Hf2NiGa (P4/mmm) by DFT (r2SCAN) -> phonon-limited in-plane resistivity ρab at room temperature 74.70 μΩ cm, phonon-induced electrical resistivity in the c direction at room temperature 50.51 μΩ cm, EPC constant λ 1.128, average distance an electron travels between collisions at room temperature 2.086 nm
Na2Li2SnO4 (C2/m), +3% uniaxial strain along [100], other dimensions held by DFT-PBEsol -> elastic strain energy 3.929 meV/atom, tension-positive uniaxial stress 3.448 GPa
orthorhombic ordered AlAs₀.₂₅Sb₀.₇₅ (Pmm2, no. 25) by PET-OMat-S (machine-learned potential) -> enthalpy of formation -0.21 eV/atom
tetragonal LaScAg₂F₈ (lanthanum scandium silver fluoride) (I4/mmm, no. 139) by MS1 -> electron effective mass 0.61 m₀
cubic Ca₄Po₃Te (Pm3̄m, no. 221) by DFT (r2SCAN) -> frequency of the lowest Γ-point optical mode (negative values denote imaginary frequencies) 43.16 cm⁻¹, average ε∞ 6.545, direction-averaged n(0) 2.558, double refraction (ne − no) 0.000
tetragonal intermetallic Ba₂SrCaCd (P4/mmm, no. 123) by hybrid DFT (HSE06) (remark: doubtful: it includes the strain energy of another functional's geometry) -> enthalpy of formation 0.00 eV/atom
Mg4Se3Te (Cm) by DFT-PBEsol -> enthalpy of formation -1.11 eV/atom
hexagonal intermetallic GaSn (P6̄m2, no. 187) by DFT-PBEsol -> electronic DOS in a window of about ±0.2 eV centered on the Fermi energy 0.493 states/eV per atom, orientationally averaged unscreened plasma frequency 10.72 eV, Drude ħω_p (ab-plane component) 10.66 eV, Drude plasma frequency for light polarized along c 10.83 eV, product of resistivity and electron mean free path, averaged over directions 6.105 10⁻¹⁶ Ω m², in-plane ρλ product 6.222 10⁻¹⁶ Ω m²
orthorhombic Sn₂OFBr (Cmme, no. 67) by DFT (r2SCAN) -> V/N 20.5 Å^3/atom
monoclinic Li₂SiSe₃ (Cc, no. 9) by PET-OMat-S (machine-learned potential) -> frequency of the lowest Γ-point optical mode (negative values denote imaginary frequencies) 57.30 cm⁻¹
NaTaSe2 (P-6m2) by optB88-vdW -> V/N 20.8 Å^3/atom
Nb2Ru (P-3m1), at 8 GPa by PET-OMAD-S (machine-learned potential) (remark: without LO-TO splitting) -> maximum zone-center phonon frequency (no LO-TO splitting) 249 cm⁻¹
rhombohedral Rb₂AuBr (rubidium gold bromide) (R3m, no. 160) by DFT-PBEsol -> elastic stiffness coefficient c13 9.36 GPa, elastic stiffness coefficient c33 23.80 GPa, elastic stiffness coefficient c44 8.84 GPa, Poisson's ratio (Hill) 0.315, longitudinal acoustic velocity (polycrystalline average) 2.049 km/s, transverse elastic wave velocity in the polycrystal 1.066 km/s
tetragonal B₂CSe (I4̄2d, no. 122), on the lattice of B2CS by sX-LDA -> calculated band gap Eg 1.23 eV
tetragonal intermetallic SrMnSn (P4/nmm, no. 129) by DFT (r2SCAN) -> maximum site-projected spin moment 4.321 μB
tetragonal ZrSiO₄ (I4₁/amd, no. 141), +3% biaxial strain in the (110) plane by SevenNet-l3i5 (machine-learned potential) -> elastic strain energy 17.92 meV/atom, mean in-plane stress (negative in compression) 8.397 GPa
Rh2Ni2MgIn3 (Fmmm) by DFT (r2SCAN) -> density ρ 9.263 g/cm³, average nearest-neighbor distance 2.712 Å, cell parameter a 6.201 Å, b 8.900 Å, unit-cell parameter c 8.990 Å, Mg–neighbour distance averaged over the 8 closest atoms 2.721 Å
rock-salt BaO (Fm3̄m, no. 225), +2.4% biaxial strain in the (001) plane by DFT (r2SCAN) (remark: without LO-TO splitting) -> maximum zone-center phonon frequency (no LO-TO splitting) 150 cm⁻¹; vs experiment: unstrained BaO (Fm-3m): highest zone-centre phonon 146 cm⁻¹ (infrared TO mode)
trigonal Cd₅ZnSe₂Te₄ (P3m1, no. 156) by PET-OMAD-S (machine-learned potential) -> bulk elastic modulus 44 GPa
tetragonal intermetallic Ir₂CuZn (P4mm, no. 99), +0.75% uniaxial strain along [100] by optB88-vdW -> V/N 14.0 Å^3/atom
YNiAs (P63/mmc) by WC -> V/N 17.7 Å^3/atom
monoclinic MgGeP₂O₈ (C2/m, no. 12), -2% uniaxial strain along [001] by r2SCAN-L -> elastic strain energy 2.033 meV/atom, tension-positive uniaxial stress -2.557 GPa
Sr2LaAgF8 (I4/mmm) by DFT-PBEsol -> static k value 8.8
hexagonal TiPdGe (titanium palladium germanide) (P6̄2m, no. 189), +1% uniaxial strain along [11-20], other dimensions held by PET-OMat-S (machine-learned potential) (remark: without LO-TO splitting) -> maximum zone-center phonon frequency (no LO-TO splitting) 240 cm⁻¹